Within GFN1-xTB (tight binding), karrooite (MgTi2O5) [Cmcm] (ε_biax = +2% in the (100) plane) is found to have a V/N of 10.2 Å3/atom. Experiment gives unstrained MgTi2O5 (Cmcm) a volume of 11.37 Å³/atom (diffraction).
BaCaRu2O6 [I-42m] was studied in MACE-MPA-0 (machine-learned potential), where its V/N equals 12.7 Å3/atom.
BaZrGa2Pb2 [Amm2] was studied in DFT (PBE), where its V/N equals 29.1 Å3/atom.
GeCO4 [C2] (external pressure of 7.5 GPa) was studied in DFT (PBEsol), where its V/N equals 11.5 Å3/atom.
Within DFT (PBE), LaAlH6 [R-3m] (+1% biaxial strain in the (0001) plane) is found to have a V/N of 9.9 Å3/atom.
YGaAs2 [P3m1] (external pressure of 4 GPa) was studied in vdW-DF-C09, where its V/N equals 26.3 Å3/atom.
Hg5S4Se [I-4m2] was studied in PBEsol+D3(BJ), where its V/N equals 25.5 Å3/atom.
Within DFT (LDA), InN [P-6m2] is found to have a V/N of 13.0 Å3/atom. As measured, InN (P63mc) has a volume of 15.39 Å³/atom (diffraction).